First-principles data

InGaF4 (Pnma), neutral missing In atom (V(In)), indium-rich environment; DFT (r2SCAN); formation enthalpy: 1.2 eV
LiRh3O6 (C2/m); SCAN; calculated band gap: 0.0 eV
Ni2W4O11Te2 (I4/mmm), neutral missing O atom (V(O)), oxygen-rich environment; DFT (r2SCAN); formation enthalpy: 4.4 eV
CuCr2O6(OH)2 (P21/c); r2SCAN+U+rVV10; bulk modulus: 27 GPa
NbNi4IrCuTe2 (I-4m2); DFT (r2SCAN); heat of formation: -0.2 eV atom⁻¹
(101)-oriented Ba2CuInS4 surface (I-4); DFT (r2SCAN) (remark: perhaps lowered by a distortion); specific surface energy: 0.4 J m⁻²
Th16Au15In16 (I-43m); DFT (r2SCAN); volume per atom: 28 Å^3/atom
Ge2O3 (R-3); hybrid DFT (HSE06); calculated direct band gap: 4.53 eV
(001)-oriented MgZr4Pt4Au2Pb4Sn surface (I-4); r2SCAN+rVV10 (remark: may be polar); specific surface energy: 1.5 J m⁻²
KMo2O4F5 (C2); HSE06+D3; volume per atom: 17 Å^3/atom
BiGeTe2 (P-3m1); r2SCAN+rVV10; rigidity modulus: 14 GPa; elastic modulus (E): 36 GPa
CaMgHf2O6 (Pmc21), Cu interstitial (Cu(i)); the study of a defect (r2SCAN, against HSE06's band edges); defect formation energy E_f (E_F at midgap, most favorable chemical potentials): 2.75 eV; formation energy of interstitial Cu at mid-gap, referenced to elemental Cu: 2.75 eV
MgZn3O4 (Pmc21); r2SCANh; heat of formation: -2.0 eV atom⁻¹
CaSi2Se5 (Cmce), ion: Mn2+; a hybrid's calculation of manganese's light (HSE06 ΔSCF on r2SCAN+U's structure, scaled to measurement); Mn²⁺ photoluminescence (PL) energy: 1.51 eV
InGa3N4 (Pmn21), (120) surface; DFT (r2SCAN); specific surface energy: 1.8 J m⁻²
Magnéli phase V8O15, neutral missing O atom (Va(O)); DFT (r2SCAN); change in net magnetic moment per vacancy: 2 μB